r2SCAN run on YIn5N6 (P31m, no. 157) finished: calculated least direct gap = 0.80 eV
HSE06+D3 run on Bi2SnTe4 (R-3m, no. 166) finished: calculated least direct gap = 0.74 eV, density = 7.69 g/cm³, energy above competing phases = 14 meV/atom [observed: density = 7.49 g/cm³ (trigonal, calculated from lattice parameters)]
HSE06 run on LiNbWO6 (R3, no. 146) finished: calculated least direct gap = 4.48 eV, calculated band gap with spin-orbit coupling = 4.32 eV
HSE06 run on Be2Ga4Sn2SiO14 (P21) finished: calculated least direct gap = 4.67 eV, density = 5.53 g/cm³, energy above competing phases = 83 meV/atom
r²SCAN+U run on Cu2HgO2 (C2/m, no. 12) finished: calculated least direct gap = 0.78 eV
HSE06 run on Ba3SiO (P6_3/m, no. 176) finished: calculated least direct gap = 1.13 eV, calculated band gap with spin-orbit coupling = 1.11 eV [observed: Ba3SiO (orthorhombic inverse perovskite, Pnma): band gap = 0.62 eV (ceramic, 300 K, diffuse reflectance)]
HSE06 run on CuAu2NbTeSe3 (Cm) finished: calculated least direct gap = 2.03 eV
HSE06 run on CdGa2SnP4 (P-42m, no. 111) finished: calculated least direct gap = 1.23 eV